First-principles data

Fe2Co3Ga (P-3m1) (+3% biaxial strain in the (0001) plane) was studied in LDA, where its net moment equals 1.56 μB/atom.
VCo2Pb (I4/mmm) (on the lattice of VCo2Ge) was studied in PBEsol+SOC, where its net moment equals 0.55 μB/atom.
Within r²SCAN+SOC, CuAu-type PtNi is found to have a net moment of 0.59 μB/atom. As measured, Ni0.5Pt0.5 (alloy, Fm-3m) has a saturation moment per atom of 0.22 μB (average moment per atom).
Mn3GeN2 (P63/mmc) was studied in SOGGA11, where its net moment equals 0.70 μB/atom.
Within PBEsol, L12 Pt3Fe (ε_biax = +0.8% in the (001) plane) (remark: not the ground state) is found to have a net moment of 1.07 μB/atom. In experiments on unstrained Pt3Fe (disordered fcc, Fm-3m), the saturation moment per atom is 1 μB (disordered by cold working, low temperature).
AuAg3Co3Rh (P-4m2) (at the lattice parameters of RhCo3Ag3Cu) was studied in r2SCAN (remark: doubtful: it relaxed to a cell whose proportions differ from the given one's by over 8%), where its net moment equals 0.83 μB/atom.
CdMn3O4 (R-3m) was studied in LDA+U, where its net moment equals 0.00 μB/atom.
Mn2BeMgTe4 (Cm) (+4.5% strain along the [010] axis, no transverse cell relaxation) was studied in r²SCAN50, where its net moment equals 0.00 μB/atom.